Simulation summary

Calculations on BiO₃Ru (space group R3c) (-1.5% biaxial strain in the (0001) plane) with MACE-MPA-0 (machine-learned potential) (remark: doubtful: it relaxed to a cell whose proportions differ from the given one's by over 8%) yield a volume of 12.7 Å³/atom.

Calculations on tetragonal FeZr₂ with PET-OMat-S (machine-learned potential) yield a volume of 18.7 Å³/atom. Experiment gives it a volume of 19.01 Å³/atom (diffraction).

With GGA-PBEsol, we obtain for B2 AuMg (space group Pm3̄m) (at 12 GPa) a density of states within about 0.2 eV of the Fermi level of 0.248 states/eV per atom, a mean Fermi velocity of 13.24 10⁵ m/s and a melting point of 2076 K. In the lab, AuMg (Pm-3m) at ambient pressure shows a melting point of 1423 K.

Calculations on Hg₄Sb (space group R3̄m) with GGA-PBE yield an energy of formation of 0.11 eV/atom.

Calculations on AuCl₆Na₂Y (space group Fm3̄m) (at 2 GPa) with optB88-vdW yield a hole mass (harmonic mean over directions) of 0.721 m_e.

With GW (G0W0@PBE), we obtain for HfSiO4 (space group Cmmm) (at 4.5 GPa) a calculated band gap of 3.81 eV. Measurements on HfSiO4 (amorphous) at ambient pressure find a band gap of 6.0 eV.

With PBE+D3(BJ), we obtain for AuI₄In (space group R3̄m) a volume of 33.5 Å³/atom.

With GGA-PBEsol, we obtain for Pb2Cd3S4Se (space group Imm2) (+0.75% biaxial strain in the (001) plane) (remark: doubtful) a mean electron mass of 1.14 m_e.